When a (0001) slab of akimotoite (magnesium metasilicate) [R-3] (film 18.3 angstroms in thickness) is calculated with HSE06@PBE, the calculated band gap is 5.62 eV. In experiments on bulk MgSiO3 (enstatite, Pbca), the band gap is 8.8 eV (300 K, normal-incidence specular reflectance).
We ran DFT (PBE) on KMgSb [P4/nmm] and found that its calculated band gap is 1.26 eV.
We ran HSE06@PBE on the (11-20) surface of Al2PSb [P3m1] (10.2 Å film) and found that its calculated band gap is 1.56 eV.
We ran DFT (PBEsol) on zinc-blende cadmium selenide(110) surface [F-43m] (film 6.5 angstroms in thickness) and found that its calculated band gap is 1.46 eV. In experiments on bulk CdSe (zincblende, F-43m), the band gap is 1.7 eV (300 K).
When a 2D slab of CdZnCl4 is calculated with HSE03, the calculated band gap is 5.21 eV.
When a (0001) film of Ni2In3 (about 11 Å thick) is calculated with DFT (PBEsol), the calculated band gap is 0.00 eV.
When a 2D slab of 2H-molybdenum ditelluride (3-layer stack) is calculated with HSE06@PBE, the calculated band gap is 1.24 eV. Experiment gives MoTe2 (P63/mmc) an optical gap of 1.15 eV (film, 2 layers, 2 K, photoluminescence).
When a (100)-oriented slab of iron diarsenide (FeAs2) (t ≈ 10 Å, outermost As atoms replaced with Bi) is calculated with DFT (r2SCAN), the calculated band gap is 0.00 eV.
We ran DFT (PBEsol) on orthorhombic FeNiB(110) surface [Fmmm] (film 7.1 angstroms in thickness) and found that its calculated band gap is 0.00 eV.
When hexagonal NiFe(11-20) surface [P-6m2] (film 8.6 angstroms in thickness) is calculated with DFT (PBEsol), the calculated band gap is 0.00 eV.
We ran HSE06@PBE on Ruddlesden-Popper Sr2ZrO4 and found that its calculated band gap is 5.13 eV.
We ran hybrid DFT (HSE06) on a 2D slab of monoclinic WMoSTe3 [C2/m] (2-layer stack) and found that its calculated band gap is 1.37 eV.